Computed values

Within rVV10, AsSb3 in Cm (-0.5% biaxial strain parallel to (100)) is found to have a unit-cell parameter a of 12.18 Å, a lattice parameter b of 4.207 Å, a c-axis lattice parameter of 4.842 Å, a volumetric mass density of 5.900 g/cm³, a mean nearest-neighbor separation of 2.778 Å and a smallest first-neighbour distance of arsenic of 2.710 Å.

ordered CdS0.5Te0.5 in P3m1 (+2% biaxial strain parallel to (0001)) was studied in GGA-PBEsol, where its lowest optical phonon frequency at Γ (imaginary shown as negative) equals 32.39 cm^-1.

Within SevenNet-0+D3(BJ) (machine-learned potential), the barium strontium zirconium oxide BaSrZr2O6 in Cmmm is found to have an average volume per atom of 14.7 A^3/atom.

As measured, unstrained FeP (MnP type, Pnma) has an ordered moment of 0.41 μB (for Fe, double helix). murashkoite (FeP) (+3% (010) biaxial strain, out-of-plane dimension fixed) was studied in GGA-PBEsol, where its largest atomic spin magnetic moment equals 0.692 μ_B, its strain energy equals 32.84 meV per atom and its average of the two in-plane principal stresses (tension taken as positive) equals 15.08 GPa.

Within revPBE, the lanthanum scandium indium nitride LaSc2In2N5 in R3m (cell parameters taken from YSc2In2N5) is found to have a calculated lowest direct band-gap energy E_dir of 1.206 eV.

ordered Mg0.5Zn0.5O in P-4m2 (+2% (001) biaxial strain, out-of-plane dimension fixed) was studied in SCAN, where its strain energy equals 8.620 meV per atom and its average of the two in-plane principal stresses (tension taken as positive) equals 5.597 GPa.

the magnesium silver zinc germanide MgAgZnGe in F-43m was studied in SevenNet-l3i5 (machine-learned potential), where its elastic stiffness constant C11 equals 44.85 GPa, its elastic stiffness constant C12 equals 66.22 GPa and its elastic stiffness constant C44 equals -3.08 GPa.

the sodium lanthanum zirconium oxide NaLaZr2O6 in I-42m was studied in GGA-PBEsol, where its reciprocal of the direction-averaged inverse hole effective mass equals 1.197 m_e.

the sodium silver aluminum oxide Na2AgAl3O6 in C2/c was studied in GGA-PBEsol, where its E_form equals -2.33 eV/atom.

Experiment gives unstrained TiO2 (anatase, I41/amd) a smallest direct gap of 3.5 eV. Within GW (G0W0 from PBE), the titanium oxide TiO2 in Fd-3m (+1.5% biaxial strain parallel to (001)) is found to have a calculated lowest direct band-gap energy E_dir of 5.591 eV.

As measured, unstrained Cu3Au (Pm-3m) has a volume of 13.08 Å³/atom (diffraction). Within GGA-PBEsol, L12 Cu3Au (-1.6% biaxial strain parallel to (001)) is found to have an average volume per atom of 12.8 A^3/atom.

Within PET-MAD-S 1.6 (machine-learned potential), InGaAl8P10 in Cm is found to have a Debye temperature from elastic constants of 482.1 K.